crystal & symmetry & case & expt. & functional & remark & result \\
\hline
trigonal potassium hexahydridosilicate & - & (11-20) slab, film thickness 5.3 Å & - & HSE06 & - & calculated E_g 2.26 eV \\
tetragonal lithia (Li2O) & P42/mnm, no. 136 & (001) slab, film thickness 9.2 Å & - & GGA-PBEsol & - & surface energy 1.22 J m-2 \\
orthorhombic Sn4Ge3Si5 & Pmm2, no. 25 & neutral germanium on the tin site (Ge_Sn) (site 2 of 4), 24-atom supercell, referenced to the pure elements & - & r²SCAN & - & E_f -0.25 eV \\
TiFeIrGa & F-43m & - & - & HSE06 & - & calculated E_g 1.34 eV \\
cubic SrAgBi & F-43m, no. 216 & - & SrAgBi (P63/mmc): volume = 29.10 Å³/atom (diffraction) & r²SCAN & - & atomic volume 30.6 A^3/atom \\
Ba4Ag2O & P21/m & - & - & GGA-PBEsol & - & bulk modulus B 18 GPa \\
monoclinic Al3PAs2 & C2/m, no. 12 & - & - & GFN1-xTB (tight binding) & - & atomic volume 16.7 A^3/atom \\
TiCu2Al & Fm-3m & Re substituting for Ti, 1 in 8 & - & r²SCAN & - & DOS near E_F (about ±0.4 eV) 0.497 states/eV per atom \\
tetragonal UFe2Si2 & I4/mmm, no. 139 & (100) slab, film thickness 7.8 Å & - & vdW-DF-cx+SOC & doubtful & work function 4.52 eV \\
rhombohedral RbMg4Sb3 & R-3m, no. 166 & neutral antimony vacancy (V_Sb) (8-fold site), 32-atom supercell, referenced to the pure elements & - & r²SCAN+D3(BJ)-ATM & - & E_f 3.47 eV \\
nickel disulphide (NiS2) & - & film with its surfaces parallel to the (100) planes, around 9 angstroms thick, outermost sulfur swapped out for tellurium & - & GGA-PBEsol & - & work function 4.39 eV \\
monoclinic Cd3HgZn2Te6 & Pm, no. 6 & neutral tellurium vacancy (V_Te) (next to 2 Cd, 1 Hg and 1 Zn), 24-atom supercell, referenced to the pure elements & - & r²SCAN+rVV10 & doubtful: it includes the strain energy of another functional's geometry & E_f 2.13 eV \\
AuCu3-type uranium trialuminide & - & - & - & LDA & not the ground state & DOS near E_F (about ±0.4 eV) 1.614 states/eV per atom; spin polarisation of the electronic states near the Fermi level 37.83 %; largest on-site spin moment 1.570 Bohr magnetons \\
Mn2FeCo & - & film with its surfaces parallel to the (11-20) planes, around 7 angstroms thick, outermost manganese swapped out for chromium & - & LDA & doubtful & work function 4.12 eV \\
cubic Cu3AsSe4 & P-43m, no. 215 & - & - & r²SCAN+D3(BJ)-ATM & - & DOS near E_F (about ±0.4 eV) 0.438 states/eV per atom \\
tetragonal ordered GaP0.75As0.25 & I-42m, no. 121 & germanium dopant on an arsenic site (Ge_As), 1-in-4 replacement & GaP0.75As0.25 (alloy, F-43m): band gap = 2.12 eV (300 K, indirect, single-crystal epitaxial film, optical measurement) & HSE06 & - & calculated max. energy gap near E_F 1.740 eV; calculated energy of the lowest unoccupied state relative to the highest occupied state 0.000 eV \\
hexagonal La2PtSe & P63/mmc, no. 194 & (11-20) slab, film thickness 4.1 Å & - & GGA-PBEsol & - & DOS near E_F (about ±0.2 eV) 1.378 states/eV per atom \\
cubic Ba2TaNbO6 & Fm-3m, no. 225 & indium dopant on a tantalum site (In_Ta), 1-in-4 replacement & - & SCAN+rVV10 & doubtful: it includes the strain energy of another functional's geometry & energy of substitution 2.81 eV \\
Ba5BiAs2 & I4/mcm & - & - & SCAN+rVV10 & doubtful: the average over energy may be far from the value at the Fermi level itself, and can even change the other way & DOS near E_F (about ±0.4 eV) 0.484 states/eV per atom \\
BeHgS2 & I-42d & Ag substituting for Be, 1 in 8 & - & r²SCAN & doubtful & net μ_spin per cell 0.341 Bohr magnetons; largest on-site spin moment 0.064 Bohr magnetons \\
rhombohedral ScV2AlO6 & R3, no. 146 & zinc dopant on an aluminum site (Zn_Al), 1-in-4 replacement & - & r²SCAN & - & lattice parameter along the a axis 5.058 Å; c-axis length 13.69 Å; mean dopant–neighbour distance over the 6 closest atoms 2.122 Å; relative change in volume per atom 0.741 % \\
rhombohedral HgZn3S3Se & R3m, no. 160 & (11-20) slab, film thickness 5.9 Å & - & HSE06 & - & conduction band minimum below the vacuum level 3.71 eV \\
monoclinic WMoS3Te & Pm, no. 6 & - & - & rev-vdW-DF2 & - & atomic volume 20.0 A^3/atom \\
tetragonal NiAl5 & P4/mmm, no. 123 & (110) slab, film thickness 7.9 Å & - & HISS & - & work function 4.54 eV \\